Simulation summary

Formula, Symmetry, Case, Theory, Remark, Calculated electronic band gap [eV], experiment
Na4HgSb2, R-3m, -, WC, -, 0.61, -
CdAgCl3, P-31m, -, HSE12s, doubtful: it relaxed to a cell whose proportions differ from the given one's by over 8%, 4.01, -
magnesium hexafluorostannate, Fm-3m, -, HSE, -, 7.50, -
Mg3Sc4Ta, P4/mmm, -, r²SCAN+rVV10+SOC, -, 0.00, -
BaAuSi, P63/mmc, -, BLYP, -, 0.00, -
Sc3HfAl8, P3m1, -, AM05, -, 0.00, -
Ga2Al4P3As3, P3m1, -, HSE, -, 1.94, -
BaSnO3, Cmmm, on the lattice of BaTiO3, HSE, -, 3.64, "unstrained BaSnO3 (perovskite, Pm-3m): band gap = 3.1 eV"
copper trifluoride, C2/m, "(001) biaxial strain, ε = -2.4%", HSE06+D3(BJ), -, 3.82, -
SrCaPbSnO6, Pc, -, r²SCAN+rVV10, -, 1.85, -
Be3HgS2Se2, Fmm2, -, B3PW91, -, 3.17, -
ordered Cd0.25Zn0.75S, P-43m, -, HSE, -, 2.96, "Cd0.25Zn0.75S (alloy, P63mc): band gap = 3.2 eV (film, optical absorption)"
ordered Ge0.375Si0.625, I-42m, -, HISS, -, 1.29, -
ordered SbSeBr0.25Cl0.75, P3m1, "ε = -3.6% along [1-100], all other strain components zero", GW (G₀W₀@r²SCAN), -, 1.54, -
NiCuAl, Cmcm, "+2.4% biaxial strain in (010), no Poisson relaxation", GGA-PBEsol, -, 0.00, -
Li5NbO5, C2/m, -, CAM-B3LYP, -, 7.89, -
ZrRhPt, P63/mmc, on the lattice of TiRhPt, HSE, -, 0.00, -
chromium diphosphide, P63/mmc, -, PBEsol+DMFT, -, 0.35, -
ordered Ag2ZrSe1.5S1.5, Cm, -, PBEsol0+SOC, -, 1.84, -
zinc silicon nitride, R-3m, -, HSE, -, 3.76, -
caesium, R-3m, -, HISS, -, 0.00, "Cs (phase not stated): band gap = 0 eV (metallic, no gap)"
ScAlN2, R-3m, at 8 GPa, GGA-PBEsol, -, 0.62, -
WTi, Fd-3m, -, MS-B86bl, -, 0.00, -
Ag2InGaO4, R-3m, 2 + 2 superlattice, GGA-PBEsol, -, 0.33, -
CaMgIn4O8, Pm, -, HSE, -, 3.12, -
YLuV2O8, I-4, cell parameters taken from LuInV2O8, r²SCAN, -, 3.08, -
K2NaCuF6 elpasolite, -, -, HSE, -, 4.09, -
CaMgSb, I4/mmm, -, HSE, -, 0.00, -
zinc-blende beryllium monosulfide, F-43m, "(111) biaxial strain, ε = -1.5%", DD-RSH-CAM, -, 4.49, unstrained BeS (F-43m): band gap = 5.5 eV
NbNiSi2, P4/nmm, -, HSE, -, 0.00, -
Mg2Y2AgAu3, I4mm, -, DFT-LDA, -, 0.00, -
CdGeAs2, I-42d, on the lattice of ZnGeAs2, GW (G₀W₀@r²SCAN), -, 1.36, unstrained CdGeAs2 (I-42d): band gap = 0.53 eV (0 K)